Relaxed structures from a DFT study of interstitial O in Bi2Te3 (R-3m)

They can include metastable forms and reference structures, such as a clean host or a free molecule. Learned potentials proposed many of the starting structures, and made any amorphous part.

A periodic cell (Bi38OTe57, charge -1, atomic moments summing to 0.6 μB), relaxed in r2SCAN+rVV10 with forces of up to 0.21 eV/Å left:
96
Lattice="-4.3949 10.1496 -10.4599 -15.3822 3.8061 0 -4.3949 12.687 10.4599" pbc="T T T"
Bi -17.584 12.673 -8.443
Bi -13.189 12.653 -8.444
Bi -8.801 12.664 -8.447
Te -4.395 7.6 -6.751
Te -15.371 11.401 -6.745
Te -10.969 11.409 -6.743
Te -6.578 11.413 -6.74
Te -17.581 15.204 -6.737
Te -13.192 15.191 -6.738
Te -8.791 15.197 -6.746
Te -6.574 6.304 -3.772
Te -8.789 10.149 -3.751
Te -10.964 6.335 -3.726
Te -17.534 10.193 -3.698
Te -13.176 10.177 -3.696
Te -4.377 10.161 -3.702
Te -15.375 13.955 -3.709
Te -10.988 13.988 -3.721
Te -6.563 13.957 -3.691
Te -13.158 17.734 -3.669
Te -8.742 17.72 -3.676
Te -17.584 17.752 -3.687
Bi -4.355 5.042 -2.093
Bi -8.731 5.056 -2.062
Bi -13.137 5.064 -2.001
Bi -10.958 8.878 -2.034
Bi -6.584 8.887 -2.043
Bi -15.361 8.959 -1.959
Bi -17.567 12.731 -1.967
Bi -13.135 12.718 -2.016
Bi -8.763 12.677 -2.034
Bi -19.751 16.483 -1.97
Bi -15.35 16.477 -2.022
Bi -17.575 20.269 -1.965
Bi -13.207 20.253 -1.967
Bi -8.77 20.283 -2.038
Bi -10.907 16.462 -1.949
Bi -6.537 16.459 -1.943
Te -4.402 7.468 -0.106
Te -6.661 11.357 -0.093
Te -10.965 3.792 0.005
Te -6.571 3.752 -0.04
Te -2.179 3.782 -0.014
Te -13.163 7.605 0.004
Te -8.788 7.569 -0.021
Te -15.375 11.449 0.036
Te -10.988 11.388 0
Te -13.175 15.217 0.034
Te -15.358 19.017 0.03
Te -10.981 19.048 -0.007
Te -21.951 22.823 0.021
Te -17.556 22.819 0.015
Te -13.15 22.843 -0.024
Te -17.583 15.232 0.051
Te -8.741 15.153 0.058
Te -19.767 18.971 0.081
Bi -4.49 10.039 1.881
Bi -15.398 6.323 2.005
Bi -11.012 6.314 2.019
Bi -6.633 6.276 2.012
Bi -17.609 10.12 2.007
Bi -13.198 10.126 2.039
Bi -8.809 10.091 2.013
Bi -10.989 13.928 2.025
Bi -13.18 17.743 2.034
Bi -8.81 17.741 2.017
Bi -19.812 21.536 2.035
Bi -15.364 21.557 1.993
Bi -10.995 21.558 2.026
Bi -15.419 13.936 2.059
Bi -6.474 13.814 2.274
Bi -17.608 17.755 2.265
O -4.934 11.991 2.726
Te -10.994 8.845 3.727
Te -6.606 8.787 3.685
Te -15.402 8.858 3.716
Te -8.809 12.598 3.747
Te -17.655 12.706 3.695
Te -13.19 12.654 3.729
Te -10.97 16.455 3.729
Te -6.653 16.546 3.724
Te -13.161 20.29 3.726
Te -17.51 20.357 3.75
Te -15.32 16.482 3.779
Te -19.661 17.015 4.307
Te -6.576 11.348 6.704
Te -8.765 15.13 6.669
Te -13.174 15.192 6.717
Te -15.377 11.393 6.781
Te -11.015 11.351 6.761
Te -17.533 15.207 6.757
Te -19.724 19.089 6.77
Bi -10.948 13.923 8.394
Bi -6.575 13.886 8.38
Bi -15.346 13.939 8.451
Te -19.754 16.481 10.452

A periodic cell (Bi38OTe57, charge -2), relaxed in r2SCAN+rVV10:
96
Lattice="-4.3949 10.1496 -10.4599 -15.3822 3.8061 0 -4.3949 12.687 10.4599" pbc="T T T"
Bi -8.783 12.661 -8.452
Bi -17.59 12.688 -8.425
Bi -13.223 12.655 -8.437
Te -4.402 7.586 -6.724
Te -15.402 11.397 -6.714
Te -10.996 11.423 -6.721
Te -6.594 11.412 -6.717
Te -17.579 15.236 -6.724
Te -13.218 15.19 -6.724
Te -8.799 15.19 -6.729
Te -6.591 6.3 -3.783
Te -10.973 6.351 -3.752
Te -8.817 10.143 -3.816
Te -4.388 10.14 -3.809
Te -13.183 10.16 -3.751
Te -11.039 13.977 -3.792
Te -6.608 13.986 -3.808
Te -17.599 17.774 -3.799
Te -17.593 10.172 -3.738
Te -15.401 13.946 -3.744
Te -13.216 17.718 -3.74
Te -8.773 17.735 -3.737
Bi -6.593 8.902 -2.096
Bi -8.79 12.692 -2.096
Bi -19.8 16.488 -2.092
Bi -13.177 20.279 -2.102
Bi -8.795 20.302 -2.067
Bi -13.17 5.08 -2.048
Bi -8.771 5.122 -2.005
Bi -4.407 5.136 -1.987
Bi -15.385 8.911 -2.033
Bi -10.967 8.901 -2.026
Bi -17.589 12.705 -2.019
Bi -13.15 12.687 -2.008
Bi -15.463 16.475 -2.037
Bi -10.981 16.459 -2.009
Bi -6.594 16.473 -2.009
Bi -17.641 20.25 -2.008
Te -6.625 11.414 -0.25
Te -6.6 3.748 -0.029
Te -10.997 3.804 -0.008
Te -2.199 3.806 -0.01
Te -13.185 7.619 -0.014
Te -8.777 7.647 -0.005
Te -4.446 7.663 0.01
Te -15.404 11.438 -0.003
Te -10.958 11.421 -0.007
Te -17.668 15.241 0.006
Te -8.787 15.171 0.003
Te -13.246 15.25 -0.034
Te -19.815 18.975 0.02
Te -10.971 19.039 -0.031
Te -15.347 19.064 -0.041
Te -21.984 22.827 -0.002
Te -17.578 22.811 -0.006
Te -13.166 22.824 -0.032
Bi -6.611 6.261 2.002
Bi -15.382 6.358 2.033
Bi -10.97 6.403 2.037
Bi -17.618 10.205 2.035
Bi -13.142 10.155 2.05
Bi -15.492 13.951 2.038
Bi -11.087 13.984 1.999
Bi -8.765 17.696 2.031
Bi -17.531 17.793 1.998
Bi -13.188 17.773 2.003
Bi -19.827 21.504 2.04
Bi -10.98 21.549 2.017
Bi -15.384 21.577 2.013
Bi -8.5 10.328 2.298
Bi -4.73 10.321 2.291
Bi -6.623 13.6 2.3
O -6.615 11.415 2.876
Te -15.4 8.901 3.724
Te -13.254 12.706 3.733
Te -15.358 16.509 3.735
Te -11.021 16.505 3.732
Te -17.558 20.322 3.74
Te -13.183 20.299 3.74
Te -10.993 8.89 3.76
Te -17.62 12.694 3.767
Te -6.606 16.475 3.768
Te -6.611 8.566 3.92
Te -9.086 12.838 3.917
Te -19.524 16.65 3.915
Te -6.571 11.425 6.639
Te -15.394 11.401 6.719
Te -11.035 11.37 6.701
Te -17.542 15.211 6.705
Te -13.19 15.225 6.708
Te -8.789 15.264 6.721
Te -19.764 19.07 6.706
Bi -10.991 13.926 8.379
Bi -15.358 13.952 8.431
Bi -6.598 13.967 8.396
Te -4.394 12.684 10.443

A periodic cell (Bi38OTe57), relaxed in r2SCAN+rVV10:
96
Lattice="-4.3949 10.1496 -10.4599 -15.3822 3.8061 0 -4.3949 12.687 10.4599" pbc="T T T"
Bi -17.574 12.682 -8.418
Bi -13.173 12.659 -8.428
Bi -8.775 12.676 -8.435
Te -4.391 7.611 -6.693
Te -15.371 11.427 -6.694
Te -10.962 11.426 -6.703
Te -6.583 11.416 -6.701
Te -17.58 15.216 -6.704
Te -13.199 15.19 -6.709
Te -8.792 15.203 -6.712
Te -10.964 6.317 -3.763
Te -6.577 6.291 -3.801
Te -8.791 10.137 -3.786
Te -17.558 10.174 -3.755
Te -4.388 10.153 -3.75
Te -10.98 13.961 -3.755
Te -13.17 10.174 -3.75
Te -6.578 13.94 -3.739
Te -15.38 13.953 -3.733
Te -17.568 17.726 -3.723
Te -13.162 17.7 -3.7
Te -8.764 17.704 -3.71
Bi -8.751 5.043 -2.067
Bi -4.379 5.015 -2.11
Bi -6.6 8.872 -2.065
Bi -13.14 5.04 -2.026
Bi -10.975 8.865 -2.047
Bi -15.37 8.971 -2.003
Bi -17.593 12.713 -2.003
Bi -13.155 12.706 -2.029
Bi -8.779 12.655 -2.046
Bi -6.561 16.447 -1.979
Bi -19.779 16.473 -2
Bi -15.389 16.457 -1.995
Bi -10.963 16.457 -1.986
Bi -17.578 20.255 -1.997
Bi -13.194 20.251 -2.012
Bi -8.771 20.263 -2.032
Te -4.409 7.471 -0.094
Te -6.64 11.353 -0.08
Te -6.572 3.749 -0.037
Te -10.967 3.775 -0.001
Te -2.179 3.787 -0.019
Te -13.176 7.589 -0.017
Te -8.789 7.572 -0.021
Te -15.378 11.414 0.002
Te -10.984 11.388 0
Te -13.172 15.195 0.047
Te -10.997 19.02 0.012
Te -21.96 22.811 0.027
Te -17.557 22.803 0.017
Te -13.149 22.825 -0.021
Te -24.153 26.619 -0.005
Te -8.709 15.136 0.103
Te -17.6 15.225 0.057
Te -19.765 18.986 0.08
Te -15.391 19.003 0.063
Bi -4.491 9.992 1.901
Bi -15.383 6.326 2.025
Bi -10.997 6.317 2.024
Bi -6.624 6.273 2.024
Bi -17.592 10.125 2.03
Bi -8.789 10.105 2.039
Bi -15.34 21.575 2.032
Bi -13.184 10.124 2.051
Bi -10.981 13.912 2.069
Bi -15.416 13.969 2.094
Bi -13.168 17.745 2.064
Bi -8.81 17.755 2.051
Bi -19.798 21.576 2.052
Bi -10.97 21.559 2.051
Bi -6.527 13.91 2.202
Bi -17.586 17.844 2.245
O -5.016 11.929 2.758
Te -6.618 8.78 3.738
Te -17.641 12.693 3.748
Te -10.99 8.843 3.757
Te -15.392 8.859 3.75
Te -13.201 12.647 3.776
Te -8.791 12.616 3.794
Te -15.347 16.483 3.824
Te -10.98 16.455 3.779
Te -6.646 16.555 3.768
Te -13.159 20.292 3.772
Te -17.525 20.396 3.813
Te -19.74 16.951 4.243
Te -8.772 15.129 6.647
Te -11.002 11.336 6.715
Te -15.377 11.365 6.732
Te -6.578 11.351 6.7
Te -17.544 15.166 6.726
Te -13.17 15.168 6.695
Te -19.727 19.042 6.723
Bi -15.351 13.912 8.436
Bi -10.964 13.905 8.395
Bi -6.579 13.906 8.387

A periodic cell (Bi20OTe30, charge -2), relaxed in r2SCAN+rVV10:
51
Lattice="-10.9873 3.8061 0 -2.1975 6.3435 -10.4599 -2.1975 -8.8809 -10.4599" pbc="T T T"
Bi -13.168 -0.048 -18.851
Bi -8.82 -0.029 -18.867
Te -6.521 -1.263 -17.302
Te -13.29 2.52 -17.258
Te -10.98 -1.331 -17.076
Te -8.763 2.452 -17.063
Te -13.179 -2.526 -14.661
Te -8.835 -2.459 -14.269
Te -6.469 1.308 -14.277
Te -13.118 5.005 -14.3
Te -4.367 -2.549 -14.223
Te -10.979 1.26 -14.215
Te -8.724 5.107 -14.227
Bi -6.685 -3.76 -12.589
Bi -8.708 0.038 -12.572
Bi -13.154 7.525 -12.609
Bi -11.289 -3.665 -12.485
Bi -13.19 -0.365 -12.489
Bi -4.355 -0.064 -12.492
Bi -10.947 3.754 -12.498
Bi -6.514 3.837 -12.514
O -13.157 -2.555 -11.596
Te -8.873 -5.055 -10.486
Te -4.374 2.474 -10.452
Te -10.956 6.289 -10.456
Te -6.545 6.362 -10.482
Te -4.618 -4.951 -10.416
Te -6.554 -1.266 -10.444
Te -10.721 -1.155 -10.397
Te -13.136 2.453 -10.444
Te -8.719 2.548 -10.446
Te -2.2 6.035 -10.416
Bi -2.205 -6.374 -8.932
Bi -10.932 1.219 -8.386
Bi -6.554 1.222 -8.394
Bi -2.164 1.202 -8.419
Bi -8.755 5.048 -8.414
Bi -4.427 5.024 -8.392
Bi -8.756 -2.571 -8.348
Bi -4.367 -2.558 -8.341
Te -2.166 -3.982 -6.791
Te -2.238 3.752 -6.656
Te -8.757 -0.075 -6.598
Te -4.369 -0.031 -6.61
Te -10.972 3.744 -6.649
Te -6.632 3.727 -6.618
Te -2.126 -1.24 -3.801
Te -8.771 2.587 -3.779
Te -4.356 2.587 -3.763
Bi -6.563 1.318 -2.031
Bi -1.901 1.436 -2.026

A periodic cell (Bi38OTe57), relaxed in r2SCAN+rVV10 with forces of up to 0.21 eV/Å left:
96
Lattice="-4.3949 10.1496 -10.4599 -15.3822 3.8061 0 -4.3949 12.687 10.4599" pbc="T T T"
Te -19.782 13.983 -10.426
Bi -17.591 12.602 -8.444
Bi -8.836 12.709 -8.408
Bi -13.211 12.744 -8.348
Te -4.402 7.584 -6.73
Te -15.397 11.387 -6.718
Te -6.61 11.443 -6.726
Te -10.995 11.469 -6.68
Te -17.619 15.252 -6.728
Te -13.2 15.325 -6.678
Te -8.805 15.269 -6.729
Te -17.633 17.281 -4.289
Te -4.474 10.064 -3.784
Te -15.351 13.891 -3.752
Te -6.639 13.998 -3.79
Te -13.196 17.831 -3.75
Te -11.006 6.344 -3.733
Te -6.628 6.345 -3.726
Te -17.61 10.153 -3.737
Te -13.207 10.169 -3.735
Te -8.825 10.176 -3.748
Te -11.016 14.01 -3.748
Te -8.794 17.814 -3.718
O -17.08 18.44 -2.661
Bi -19.764 16.421 -2.27
Bi -15.499 16.553 -2.225
Bi -11.007 8.896 -2.053
Bi -8.811 12.717 -2.058
Bi -6.569 16.496 -2.056
Bi -13.178 5.092 -2.008
Bi -8.804 5.076 -2.02
Bi -4.412 5.098 -2.025
Bi -15.392 8.896 -2.036
Bi -6.644 8.881 -2.02
Bi -17.57 12.69 -2.047
Bi -13.178 12.712 -2.041
Bi -11.007 16.535 -2.039
Bi -13.187 20.334 -2.01
Bi -8.793 20.334 -2.013
Bi -17.489 20.423 -1.852
Te -6.578 11.461 -0.093
Te -17.601 15.269 -0.08
Te -13.293 15.315 -0.091
Te -11.003 3.829 0.036
Te -6.616 3.839 0.025
Te -2.221 3.835 0.001
Te -13.204 7.638 -0.001
Te -8.83 7.616 0.007
Te -4.428 7.64 -0.026
Te -15.408 11.443 -0.031
Te -10.991 11.427 -0.026
Te -8.814 15.251 -0.03
Te -19.776 19.031 -0.033
Te -10.996 19.05 0.017
Te -21.982 22.858 0.026
Te -13.189 22.864 0.032
Te -15.34 19.09 0.099
Te -17.571 22.969 0.114
Bi -15.439 6.39 2.018
Bi -6.621 6.377 2.043
Bi -17.631 10.192 2.006
Bi -13.22 10.185 2.008
Bi -8.797 10.19 1.973
Bi -4.416 10.185 1.973
Bi -15.432 13.995 1.968
Bi -11.045 13.983 1.966
Bi -6.604 13.979 1.992
Bi -8.828 17.735 2.033
Bi -17.596 17.771 2
Bi -19.777 21.531 2.01
Bi -11.005 21.576 2.043
Bi -10.999 6.412 2.053
Bi -13.204 17.775 2.052
Bi -15.385 21.572 2.075
Te -15.423 8.945 3.706
Te -6.589 8.944 3.689
Te -10.987 8.969 3.713
Te -17.601 12.729 3.687
Te -13.223 12.729 3.679
Te -8.831 12.725 3.661
Te -19.798 16.504 3.696
Te -15.405 16.49 3.719
Te -10.991 16.461 3.731
Te -6.6 16.475 3.715
Te -17.588 20.281 3.734
Te -13.177 20.301 3.763
Te -13.191 15.235 6.746
Te -8.79 15.244 6.748
Te -19.784 19.038 6.742
Te -15.325 11.406 6.777
Te -6.602 11.45 6.751
Te -10.985 11.48 6.767
Te -17.573 15.243 6.757
Bi -15.361 13.976 8.456
Bi -10.964 13.996 8.454
Bi -6.582 13.976 8.455

A periodic cell (Bi38OTe57), relaxed in r2SCAN+rVV10 with forces of up to 0.14 eV/Å left:
96
Lattice="-4.3949 10.1496 -10.4599 -15.3822 3.8061 0 -4.3949 12.687 10.4599" pbc="T T T"
Bi -17.623 12.618 -8.456
Bi -13.21 12.653 -8.459
Bi -8.796 12.658 -8.437
Te -4.408 7.569 -6.75
Te -15.384 11.387 -6.76
Te -10.997 11.39 -6.76
Te -6.594 11.377 -6.75
Te -17.6 15.131 -6.773
Te -13.274 15.229 -6.779
Te -8.805 15.18 -6.735
Te -6.592 6.349 -3.712
Te -10.985 6.352 -3.731
Te -8.783 10.121 -3.696
Te -4.378 10.102 -3.669
Te -17.59 10.179 -3.731
Te -13.169 10.153 -3.711
Te -15.36 13.908 -3.683
Te -10.98 13.914 -3.691
Te -6.613 13.893 -3.711
Te -17.579 17.677 -3.732
Te -13.158 17.711 -3.704
Te -8.788 17.718 -3.738
Bi -13.19 5.067 -2.074
Bi -15.371 8.86 -2.057
Bi -6.572 16.453 -2.056
Bi -17.565 20.23 -2.069
Bi -8.742 20.273 -2.059
Bi -8.794 5.103 -2
Bi -4.361 5.091 -2.027
Bi -6.594 8.846 -1.992
Bi -10.98 8.863 -1.998
Bi -8.779 12.649 -1.987
Bi -17.547 12.665 -1.974
Bi -13.148 12.653 -1.968
Bi -19.78 16.458 -1.997
Bi -15.357 16.458 -2.017
Bi -10.951 16.455 -2.011
Bi -13.137 20.266 -2.018
Te -11.004 3.664 -0.111
Te -13.246 7.539 -0.107
Te -6.592 3.784 -0.017
Te -2.195 3.783 -0.011
Te -8.815 7.614 0.049
Te -4.387 7.577 0.029
Te -17.598 15.22 0.008
Te -13.173 15.199 0.025
Te -8.771 15.19 0.014
Te -19.751 19.019 -0.029
Te -15.371 19.003 -0.007
Te -10.97 18.999 -0.004
Te -21.96 22.784 -0.039
Te -17.568 22.804 -0.034
Te -13.182 22.815 -0.022
Te -8.788 22.795 -0.031
Te -15.297 11.327 0.088
Te -10.978 11.37 0.067
Te -6.603 11.387 0.064
Bi -11.107 6.192 1.843
Bi -15.394 6.294 2.011
Bi -17.583 10.106 2.041
Bi -4.393 10.121 2.044
Bi -15.417 13.942 2.032
Bi -11.024 13.945 2.042
Bi -6.563 13.947 2.009
Bi -17.582 17.747 2.037
Bi -13.19 17.748 2.024
Bi -8.786 17.722 2.015
Bi -19.775 21.549 2.004
Bi -15.397 21.541 2.006
Bi -11.007 21.537 2.001
Bi -6.642 6.336 2.064
Bi -13.117 10.086 2.181
Bi -8.806 10.218 2.237
O -11.612 8.175 2.674
Te -15.386 8.804 3.742
Te -17.572 12.637 3.739
Te -13.25 12.745 3.73
Te -19.756 16.466 3.735
Te -15.381 16.483 3.723
Te -10.976 16.482 3.723
Te -6.562 16.48 3.716
Te -17.573 20.288 3.722
Te -13.183 20.282 3.716
Te -6.556 8.842 3.78
Te -8.729 12.767 3.773
Te -10.946 9.339 4.22
Te -15.368 11.318 6.672
Te -10.948 11.402 6.729
Te -6.577 11.399 6.731
Te -17.57 15.167 6.681
Te -8.78 15.242 6.74
Te -13.174 15.255 6.73
Te -19.793 19.019 6.697
Bi -15.358 13.887 8.347
Bi -6.574 13.942 8.426
Bi -10.974 14.032 8.452

A periodic cell (Bi38OTe57), relaxed in r2SCAN+rVV10 with forces of up to 0.20 eV/Å left:
96
Lattice="-4.3949 10.1496 -10.4599 -15.3822 3.8061 0 -4.3949 12.687 10.4599" pbc="T T T"
Bi -17.601 12.662 -8.458
Bi -13.204 12.654 -8.468
Bi -8.789 12.655 -8.446
Te -4.399 7.601 -6.755
Te -15.38 11.409 -6.756
Te -10.997 11.395 -6.764
Te -6.581 11.393 -6.759
Te -17.573 15.186 -6.761
Te -13.223 15.208 -6.776
Te -8.798 15.182 -6.743
Te -10.985 6.365 -3.733
Te -6.587 6.354 -3.73
Te -8.78 10.142 -3.701
Te -4.364 10.115 -3.675
Te -17.57 10.176 -3.722
Te -13.168 10.156 -3.709
Te -15.363 13.918 -3.686
Te -10.984 13.92 -3.694
Te -6.618 13.906 -3.703
Te -17.608 17.677 -3.712
Te -13.173 17.713 -3.721
Te -8.793 17.732 -3.737
Bi -13.181 5.084 -2.058
Bi -6.58 16.473 -2.055
Bi -17.594 20.234 -2.053
Bi -8.755 20.291 -2.058
Bi -8.789 5.114 -2.022
Bi -4.362 5.099 -2.037
Bi -15.354 8.86 -2.036
Bi -10.973 8.871 -1.997
Bi -6.59 8.852 -2.008
Bi -17.537 12.66 -1.975
Bi -13.156 12.658 -1.974
Bi -8.788 12.656 -1.979
Bi -19.8 16.456 -1.991
Bi -15.368 16.464 -2.016
Bi -10.961 16.464 -2.021
Bi -13.152 20.266 -2.034
Te -10.993 3.659 -0.127
Te -13.211 7.561 -0.076
Te -6.59 3.782 -0.032
Te -2.194 3.791 -0.011
Te -8.778 7.594 -0.003
Te -4.385 7.589 0.025
Te -17.604 15.221 0.017
Te -13.177 15.212 0.023
Te -8.781 15.21 0.016
Te -19.764 19.029 -0.015
Te -15.38 19.01 -0.011
Te -10.985 19.015 -0.014
Te -21.967 22.813 -0.03
Te -17.575 22.806 -0.047
Te -13.192 22.816 -0.036
Te -15.293 11.342 0.093
Te -10.985 11.386 0.074
Te -6.646 11.368 0.093
Bi -11.033 6.205 1.867
Bi -15.369 6.325 2.005
Bi -6.618 6.338 2.045
Bi -17.576 10.12 2.04
Bi -15.425 13.953 2.019
Bi -10.997 13.971 2.029
Bi -6.56 13.964 2.015
Bi -17.583 17.754 2.039
Bi -13.195 17.758 2.027
Bi -8.786 17.753 2.016
Bi -19.779 21.569 2.011
Bi -15.397 21.55 2.002
Bi -11.004 21.555 2.002
Bi -4.402 10.122 2.053
Bi -13.093 10.179 2.271
Bi -8.847 10.215 2.258
O -11.196 8.214 2.601
Te -17.573 12.651 3.745
Te -19.76 16.474 3.737
Te -15.385 16.489 3.726
Te -10.976 16.499 3.723
Te -6.574 16.501 3.72
Te -17.576 20.3 3.72
Te -13.187 20.297 3.717
Te -15.386 8.828 3.754
Te -6.571 8.838 3.778
Te -13.24 12.787 3.758
Te -8.728 12.775 3.768
Te -10.963 9.361 4.288
Te -15.385 11.316 6.667
Te -10.989 11.393 6.715
Te -6.591 11.405 6.722
Te -17.582 15.189 6.68
Te -13.183 15.246 6.712
Te -8.788 15.25 6.73
Te -19.788 19.03 6.708
Bi -15.371 13.901 8.338
Bi -10.99 14.038 8.435
Bi -6.582 13.953 8.418
Te -4.396 12.67 10.431

A periodic cell (Bi20OTe30), relaxed in HSE06 with forces of up to 0.25 eV/Å left:
51
Lattice="-10.9873 3.8061 0 -2.1975 6.3435 -10.4599 -2.1975 -8.8809 -10.4599" pbc="T T T"
Bi -13.229 -0.004 -18.902
Bi -8.804 0.021 -18.904
Te -6.662 -1.317 -17.169
Te -13.244 2.49 -17.171
Te -10.996 -1.226 -17.123
Te -13.188 -2.558 -14.297
Te -8.797 -2.5 -14.273
Te -4.426 -2.479 -14.285
Te -10.987 1.327 -14.265
Te -13.185 5.097 -14.252
Te -6.614 1.323 -14.239
Te -8.761 5.083 -14.202
Bi -11.004 -3.837 -12.596
Bi -6.631 -3.795 -12.55
Bi -8.826 0.036 -12.501
Bi -4.424 0.006 -12.547
Bi -13.219 0.112 -12.519
Bi -11.002 3.818 -12.523
Bi -6.622 3.777 -12.468
Bi -13.182 7.583 -12.481
Te -11.056 -1.376 -10.595
Te -2.244 -1.344 -10.579
Te -8.819 -5.068 -10.48
Te -4.415 -5.067 -10.49
Te -6.629 -1.272 -10.483
Te -2.216 6.305 -10.488
Te -8.848 2.498 -10.448
Te -4.334 2.461 -10.391
Te -11.004 6.305 -10.427
Te -6.648 6.331 -10.43
Bi -11.121 1.093 -8.562
Bi -2.273 -6.414 -8.437
Bi -4.431 -2.569 -8.439
Bi -8.833 -2.547 -8.443
Bi -6.624 1.245 -8.415
Bi -4.447 5.047 -8.445
Bi -2.13 1.245 -8.195
Bi -8.814 5.14 -8.228
O -11.686 2.975 -7.64
Te -2.274 -3.928 -6.735
Te -6.65 -3.821 -6.71
Te -4.445 -0.061 -6.673
Te -8.887 -0.032 -6.729
Te -6.602 3.743 -6.656
Te -2.29 3.837 -6.687
Te -11.011 4.221 -6.175
Te -8.773 2.472 -3.812
Te -4.414 2.548 -3.778
Te -2.207 -1.266 -3.735
Bi -2.248 1.233 -2.063
Bi -6.627 1.248 -2.033

A periodic cell (Bi20OTe30, charge -1, net moment 1 μB), relaxed in HSE06 with forces of up to 0.22 eV/Å left:
51
Lattice="-10.9873 3.8061 0 -2.1975 6.3435 -10.4599 -2.1975 -8.8809 -10.4599" pbc="T T T"
Bi -13.239 -0.02 -18.88
Bi -8.817 0.008 -18.903
Te -6.656 -1.33 -17.171
Te -13.248 2.495 -17.16
Te -10.996 -1.227 -17.113
Te -13.163 -2.525 -14.272
Te -8.791 -2.507 -14.272
Te -4.428 -2.489 -14.269
Te -11.005 1.324 -14.261
Te -6.628 1.329 -14.26
Te -13.191 5.09 -14.256
Te -8.792 5.113 -14.201
Bi -11.008 -3.83 -12.571
Bi -6.634 -3.803 -12.538
Bi -8.831 0.039 -12.523
Bi -4.429 0.018 -12.544
Bi -13.234 0.082 -12.515
Bi -11.003 3.819 -12.512
Bi -6.584 3.777 -12.479
Bi -13.183 7.583 -12.513
Te -11.039 -1.388 -10.596
Te -2.275 -1.282 -10.552
Te -8.814 -5.071 -10.456
Te -4.42 -5.062 -10.482
Te -6.634 -1.268 -10.482
Te -8.849 2.5 -10.469
Te -4.381 2.492 -10.455
Te -2.212 6.298 -10.492
Te -11.022 6.313 -10.426
Te -6.627 6.34 -10.433
Bi -11.111 1.115 -8.576
Bi -2.268 -6.421 -8.443
Bi -4.424 -2.556 -8.429
Bi -8.827 -2.547 -8.426
Bi -6.631 1.244 -8.435
Bi -4.441 5.035 -8.435
Bi -2.125 1.154 -8.225
Bi -8.837 5.109 -8.203
O -11.65 2.989 -7.655
Te -2.265 -3.932 -6.749
Te -6.646 -3.821 -6.704
Te -4.462 -0.053 -6.678
Te -8.895 -0.01 -6.746
Te -6.604 3.738 -6.661
Te -2.285 3.8 -6.703
Te -10.927 4.186 -6.147
Te -2.208 -1.225 -3.758
Te -8.757 2.475 -3.801
Te -4.419 2.551 -3.765
Bi -2.247 1.248 -2.055
Bi -6.641 1.242 -2.019

A periodic cell (Bi20OTe30, charge -2), relaxed in HSE06 with forces of up to 0.21 eV/Å left:
51
Lattice="-10.9873 3.8061 0 -2.1975 6.3435 -10.4599 -2.1975 -8.8809 -10.4599" pbc="T T T"
Bi -13.191 -0.07 -18.882
Bi -8.742 0.068 -18.899
Te -10.964 -1.269 -17.178
Te -6.63 -1.348 -17.184
Te -13.18 2.459 -17.184
Te -13.143 -2.538 -14.282
Te -4.403 -2.498 -14.305
Te -10.953 1.305 -14.283
Te -6.65 1.325 -14.263
Te -13.167 5.121 -14.295
Te -8.766 -2.488 -14.214
Te -8.747 5.126 -14.214
Bi -13.168 0.042 -12.588
Bi -4.407 0.009 -12.588
Bi -10.99 3.824 -12.566
Bi -6.57 -3.789 -12.498
Bi -10.982 -3.748 -12.491
Bi -8.789 0.032 -12.479
Bi -6.596 3.802 -12.465
Bi -13.191 7.607 -12.52
Te -13.222 2.538 -10.748
Te -8.78 -5.062 -10.474
Te -4.363 -5.037 -10.47
Te -11.032 -1.226 -10.473
Te -6.577 -1.239 -10.481
Te -4.376 2.493 -10.473
Te -8.875 2.569 -10.486
Te -11.011 6.306 -10.46
Te -6.543 6.348 -10.482
Te -13.173 10.097 -10.505
Bi -6.71 1.268 -8.454
Bi -2.198 -6.44 -8.434
Bi -8.769 -2.516 -8.418
Bi -4.366 4.987 -8.432
Bi -8.745 5.108 -8.418
Bi -4.096 -2.348 -8.239
Bi -2.202 0.92 -8.173
Bi -11.292 1.416 -8.212
O -2.209 -1.289 -7.651
Te -6.603 -3.811 -6.734
Te -8.859 -0.03 -6.719
Te -6.607 3.775 -6.714
Te -2.193 3.75 -6.683
Te -2.239 -4.127 -6.582
Te -4.667 0.13 -6.566
Te -10.765 3.886 -6.526
Te -2.187 -1.224 -3.755
Te -8.741 2.567 -3.738
Te -4.379 2.586 -3.741
Bi -2.171 1.318 -2.05
Bi -6.613 1.255 -1.993

A periodic cell (Bi20OTe30), relaxed in DD-RSH-CAM with forces of up to 0.21 eV/Å left:
51
Lattice="-10.9873 3.8061 0 -2.1975 6.3435 -10.4599 -2.1975 -8.8809 -10.4599" pbc="T T T"
Bi -13.231 -0.004 -18.894
Bi -8.808 0.017 -18.893
Te -6.66 -1.317 -17.144
Te -10.998 -1.231 -17.096
Te -13.244 2.486 -17.14
Te -13.186 -2.559 -14.331
Te -8.798 -2.494 -14.296
Te -4.43 -2.484 -14.313
Te -10.99 1.317 -14.288
Te -6.613 1.325 -14.27
Te -13.181 5.097 -14.285
Te -8.763 5.092 -14.229
Bi -11.008 -3.834 -12.599
Bi -6.635 -3.798 -12.558
Bi -4.428 0.009 -12.561
Bi -8.822 0.034 -12.503
Bi -13.225 0.118 -12.522
Bi -10.999 3.816 -12.532
Bi -6.619 3.779 -12.486
Bi -13.18 7.583 -12.494
Te -11.054 -1.373 -10.592
Te -2.248 -1.342 -10.579
Te -8.824 -5.068 -10.474
Te -4.418 -5.073 -10.487
Te -6.627 -1.269 -10.48
Te -2.216 6.304 -10.489
Te -8.846 2.498 -10.444
Te -4.337 2.459 -10.395
Te -11.007 6.302 -10.432
Te -6.643 6.332 -10.435
Bi -11.124 1.125 -8.551
Bi -2.267 -6.408 -8.427
Bi -4.432 -2.576 -8.42
Bi -8.832 -2.542 -8.427
Bi -6.629 1.241 -8.402
Bi -4.452 5.047 -8.436
Bi -2.127 1.245 -8.172
Bi -8.813 5.137 -8.227
O -11.637 2.983 -7.66
Te -2.269 -3.924 -6.701
Te -6.656 -3.83 -6.677
Te -8.89 -0.028 -6.698
Te -2.296 3.835 -6.653
Te -4.442 -0.069 -6.639
Te -6.605 3.74 -6.627
Te -11.01 4.186 -6.18
Te -2.206 -1.265 -3.767
Te -8.774 2.48 -3.84
Te -4.421 2.551 -3.806
Bi -2.248 1.238 -2.076
Bi -6.637 1.254 -2.04
